DFT results

compound & space group & system & functional & remark & result & measured \\
\hline
rutile IrO$_2$ & - & - & LAK & - & calculated band gap 0.00 eV & band gap = 0 eV (rutile, metallic, no gap) \\
ordered Cd$_{0.5}$Hg$_{0.5}$Se & R3m, No. 160 & - & r²SCAN & - & density 6.696 g/cm³; mean distance to the nearest neighbour 2.664 Å; lattice constant a 4.357 Å; lattice constant c 42.62 Å; mean distance from the Se site to its 4 nearest neighbours 2.667 Å & - \\
SiC & Imm2 & - & SCAN0 & - & calculated band gap 1.93 eV & SiC (4H, P63mc): band gap = 3.28 eV (p-type) \\
InGa$_3$P$_3$As & Amm2, No. 38 & -0.5% uniaxial strain along [001] & GFN1-xTB (tight binding) & without LO-TO splitting & highest zone-center phonon frequency 337 cm⁻¹ & - \\
FeAl & Pm-3m & - & GGA-PBEsol & - & formation energy -0.36 eV per atom & formation enthalpy = -51.04 kJ/mol (298 K) \\
In$_4$GaP$_3$As$_2$ & R3m, No. 160 & - & HISS+SOC & - & calculated smallest direct gap 0.889 eV & - \\
WCuPtNi & I$\bar{4}$m2, No. 119 & - & GGA-PBEsol & - & resistivity times mean free path, ρλ (mean over directions) 11.65 10⁻¹⁶ Ω m²; resistivity times mean free path, ρλ (in the basal plane) 9.057 10⁻¹⁶ Ω m²; resistivity times mean free path, ρλ (along c) 27.26 10⁻¹⁶ Ω m²; Poisson's ratio (Hill average) 0.373; longitudinal speed of sound in a polycrystal 4.811 km/s; transverse speed of sound in a polycrystal 2.166 km/s & - \\
Hg$_2$Sn$_4$Se$_5$Te & P3m1, No. 156 & - & HSE & doubtful: it includes the strain energy of another functional's geometry & formation energy -0.27 eV per atom & - \\
MnSb$_2$ & I4/mcm, No. 140 & - & HISS & doubtful & spin polarisation near the Fermi level 6.54 % & - \\
LiCd$_2$GaS$_4$ & I$\bar{4}$2m, No. 121 & -1.5% biaxial strain in the (001) plane & HSE & without LO-TO splitting & highest zone-center phonon frequency 345 cm⁻¹ & - \\
cubic spinel CdIn$_2$O$_4$ & - & - & GW (G₀W₀@r2SCAN) & - & calculated band gap 2.30 eV & - \\
BaSrWAlO$_6$ & F$\bar{4}$3m, No. 216 & - & RPA@r2SCAN & - & formation energy -2.94 eV per atom & - \\
Ba$_2$CaO$_3$ & C2/c, No. 15 & +3.6% shear strain between [001] and [010] & GGA-PBEsol & - & energy relative to the unstrained cell 1.881 meV/atom; shear stress 0.840 GPa & - \\
LiTlS & P3m1, No. 156 & +3.38% shear strain between [0001] and [1-100] & r²SCAN & - & static dielectric constant 12.8 & - \\
BaAg$_2$SiS$_3$Se & Cm, No. 8 & - & r²SCAN & - & hole mass (harmonic mean over directions) 0.509 m_e & - \\
NiCu$_3$ & P4/mmm, No. 123 & - & GGA-PBEsol & - & density of states within about 0.2 eV of the Fermi level 0.588 states/eV per atom; mean Fermi velocity 4.799 10⁵ m/s; Drude plasma energy (mean over directions) 6.413 eV; Drude plasma energy (in the basal plane) 6.441 eV; Drude plasma energy (along c) 6.358 eV; resistivity times mean free path, ρλ (mean over directions) 7.033 10⁻¹⁶ Ω m² & - \\
ordered Mo$_{0.75}$W$_{0.25}$O$_3$ & Cm, No. 8 & - & PET-MAD-S 1.6 (machine-learned potential) & - & volume 14.1 Å³ per atom & - \\
ReNbB$_2$ & Amm2, No. 38 & - & r²SCAN & - & density of states within about 0.2 eV of the Fermi level 0.407 states/eV per atom; mean Fermi velocity 6.098 10⁵ m/s & - \\
W2VS3Se3 & Cm & - & rVV10 & - & volume 19.6 Å³ per atom & - \\
Ca$_2$ZnCdSi$_2$ & C2/m, No. 12 & - & PET-MAD-S 1.6 (machine-learned potential) & doubtful: the cell and its end members may not have kept one structure & energy of mixing from CaZnSi and CaCdSi in the P63/mmc structure 7.083 meV/atom & - \\
Ag$_2$AlF$_5$ & Immm, No. 71 & - & GGA-PBEsol & - & elastic Debye temperature 280.2 K & - \\
chalcopyrite AgAlSe$_2$ & I$\bar{4}$2d, No. 122 & +2% uniaxial strain along [001], other dimensions held & r²SCAN & - & mean distance to the nearest neighbour 2.478 Å; shortest distance from Ag to its first shell of neighbours 2.681 Å; longest distance from Ag to its first shell of neighbours 2.681 Å & - \\
ZnAlGaSe2STe & P1 & - & GGA-PBEsol & - & density 4.662 g/cm³; mean distance to the nearest neighbour 2.377 Å; lattice constant a 5.542 Å; lattice constant b 5.631 Å; lattice constant c 6.653 Å; mean distance from the Al site to its 4 nearest neighbours 2.430 Å & - \\
Cu$_2$Sb & Fm$\bar{3}$m, No. 225 & - & MACE-MPA-0 (machine-learned potential) & - & volume 18.8 Å³ per atom & Cu2Sb (P4/nmm): volume = 16.28 Å³/atom (diffraction) \\